Computed values

formula & symmetry & case & measured & theory & calculated band gap [eV] \\
\hline
lithium thiogallate (LiGaS2) & I-42d & (110) surface plane, d_slab = 10.0 Å & bulk LiGaS2 (orthorhombic Pna21): band gap 4.15 eV (single crystal, optical absorption) & HSE06@PBE & 3.82 \\
LiCuClBr & P3m1 & (11-20) surface plane, d_slab = 7.8 Å & - & DFT-HSE06 & 4.12 \\
ordered Sc0.6Ga0.2Al0.1In0.1N & Amm2 & - & - & DFT-r2SCAN & 0.74 \\
chalcopyrite copper aluminum ditelluride & - & (110) surface plane, d_slab = 8.5 Å & bulk CuAlTe2 (I-42d): band gap 2.06 eV & DFT-HSE06 & 1.60 \\
GaAlNAs & P3m1 & - & - & LDA+SOC & 0.00 \\
lithium bismuthide (Li3Bi) & - & slab cut parallel to the (0001) plane, ~8 Å thick, outermost Li replaced by Na & - & PBEsol+D3(BJ) & 0.16 \\
ordered Ge0.5SiSn0.5C & I-4m2 & (100) surface plane, d_slab = 6.9 Å & - & r2SCAN+rVV10 & 0.00 \\
CsSrBr2Cl & Pm & - & - & rev-vdW-DF2 & 4.21 \\
In3AlGa2N6 & P31m & (10-10) surface plane, d_slab = 10.1 Å & - & HSE06@PBE & 1.72 \\
Pb3Bi2Sb4Te12 & - & sheet & - & LAK & 1.15 \\
indium phosphide (InP) & - & - & band gap 1.41 eV & PBE+D3(BJ) & 0.66 \\
arsenopyrite-type RuSbS & - & - & - & DFT-HSE06 & 1.69 \\
Ga4TeSe2S & P2/m & sheet, 1 layer & - & HSE06@PBE & 2.18 \\
HfAl & - & slab cut parallel to the (11-20) plane, ~8 Å thick, outermost Al replaced by Mg & - & DFT-PBE & 0.00 \\
WSSe & R3m & two-dimensional (2D) nanosheet, 3L & WSSe (R3m): optical gap 1.77 eV (film, 1 layer, 295 K, micro-photoluminescence peak) & HSE06@PBE & 0.98 \\
1T-HfSe2 & P-3m1 & sheet, 1 layer & bulk HfSe2 (P-3m1): band gap 1.1 eV & PBE0@PBE & 1.99 \\